DFT results

Task: estimate the DFT (r2SCAN) result for KMnB<sub>3</sub>O<sub>6</sub> (No. 2).
Answer: max. atomic spin moment m<sub>s</sub> 4.520 μB

Q: What does DFT (r2SCAN) give for zeta′-Au<sub>5</sub>Sn (under biaxial strain of +0.75% in the (0001) plane) (remark: doubtful: the k-mesh, or the interpolation on it, may be too coarse)?
A: The V/N is 18.5 Å^3/atom.
Measurements on unstrained Au5Sn (R32) find a volume of 17.88 Å³/atom (diffraction).

Task: estimate the DFT (PBE) result for Ni2AsSb (P-6m2).
Answer: D(E) averaged from about 0.2 eV below to about 0.2 eV above E<sub>F</sub> 0.519 states/eV per atom and average Fermi velocity 5.814 10⁵ m/s

Task: estimate the DFT (PBE) result for La2CoNbS6 (P4/mmm).
Answer: calculated band gap 0.00 eV

Task: estimate the optB86b-vdW result for a 2D slab of BiSbSe<sub>2</sub>Te.
Answer: VBM depth below vacuum 5.76 eV

Task: estimate the DFT (r2SCAN) result for ZnSiO<sub>3</sub> (No. 44) (initial space group Cm).
Answer: wavenumber of the lowest-lying optical phonon at the Brillouin zone centre (negative if imaginary) 110.3 cm-1, relative permittivity ε<sub>r</sub> (electronic contribution, averaged over directions) 3.752 and orientationally averaged refractive index in the long-wavelength limit 1.937
Experimentally, ZnSiO3 (amorphous) has a refractive index of 1.65 (at 589 nm).

Task: estimate the PBE+D3(BJ) result for WSSe (No. 156) ((0001) biaxial strain, ε<sub>∥</sub> = +2.4%, ε<sub>⊥</sub> = 0).
Answer: ⟨d<sub>NN</sub>⟩ 2.478 angstrom, d<sub>min</sub>(S–first shell) 2.430 angstrom and longest S bond length in the first coordination shell 2.440 angstrom

Q: What does DFT (PBE) give for K2AgFeF6 (Fm-3m) (remark: not the ground state)?
A: The calculated band gap is 0.49 eV.

Q: What does r²SCAN+D3(BJ) give for In<sub>4</sub>Se<sub>3</sub>S (No. 156)?
A: The ΔE<sub>f</sub> is -0.68 eV per atom.

Q: What does revTPSS give for CsNaH<sub>2</sub> (No. 166)?
A: The electron effective mass is 0.52 mₑ.

Q: What does DFT (r2SCAN) give for a 2D slab of NbSSe (remark: doubtful)?
A: The workfunction is 5.74 eV.

Q: What does PET-OMat-S (machine-learned potential) give for Mn<sub>3</sub>CuZn<sub>4</sub> (No. 65)?
A: The K<sub>0</sub> is 91 GPa.